First-principles data

SiSTe (space group R-3m, #166), +1.5% biaxial strain in the (0001) plane, other dimensions held; HSE06+D3(BJ); calculated E_gap 0.00 eV
La3RuSb (space group Pm-3m, #221); HISS; calculated E_gap 0.00 eV
Ba2CdIn (space group Fm-3m, #225), on the lattice of Ba2ZnIn; HSE06; calculated E_gap 0.00 eV
tetragonal LaNbO4, -3% uniaxial strain along [001]; evGW0@PBEsol; calculated E_gap 6.39 eV [measured: unstrained LaNbO4 (monoclinic fergusonite, C2/c): band gap = 4.35 eV (powder, UV-vis diffuse reflectance)]
PdTl2F6 (space group Fm-3m, #225); HSE06; calculated E_gap 2.98 eV
Hg2Cd3S4Se (space group R3m), +2% biaxial strain in the (0001) plane; HSE06; calculated E_gap 0.77 eV
In3Al2P2Sb3 (space group R3m, #160); LDA; calculated E_gap 0.00 eV
BaCdOPo (space group P63mc); r2SCAN+rVV10; calculated E_gap 1.22 eV
Rb3TaSeTe3 (space group R3m), on the lattice of K3TaSeTe3; HSE06; calculated E_gap 2.09 eV
LaYO4 (space group P1, #1); r2SCAN0; calculated E_gap 5.42 eV
W (space group Im-3m), +2.25% uniaxial strain along [110]; r²SCAN; calculated E_gap 0.00 eV [measured: unstrained W (Im-3m): band gap = 0 eV (a metal, no gap)]
Pb2SeTe (space group R-3m, #166); r2SCANh; calculated E_gap 1.11 eV [measured: PbSe0.5Te0.5 (alloy, Fm-3m): band gap = 0.3 eV (300 K, optical gap)]